When calcium hexafluorozirconate (C2/c, #15) (no spin) is calculated with r²SCAN, the ΔEf is -4.13 eV atom⁻¹.
When Tl2Te3 (Cc) is calculated with r2SCAN+rVV10, the ΔEf is -0.18 eV atom⁻¹. In the lab, Tl2Te3 (C2/c) shows a formation enthalpy of -90.2 kJ/mol, or -0.187 eV per atom (at 298 K, by electromotive force measurements).
We ran r²SCAN on Cd2V2O7 (C2/m) and found that its ΔEf is -2.17 eV atom⁻¹.
We ran GGA-PBE on lithium metavanadate (R3c, #161) and found that its ΔEf is -2.30 eV atom⁻¹.
We ran r²SCAN on calcium lanthanum cobalt boride (CaLaCo4B4) (P4/mmm, #123) and found that its ΔEf is -0.39 eV atom⁻¹.
When K2ScPb6 (P-3m1) is calculated with r²SCAN, the ΔEf is -0.19 eV atom⁻¹.
When RuPd3Al4 intermetallic (Im-3m, #229) is calculated with r²SCAN, the ΔEf is -0.87 eV atom⁻¹.
When Sr3Ca intermetallic (Pm-3m, #221) is calculated with r²SCAN, the ΔEf is 0.01 eV atom⁻¹.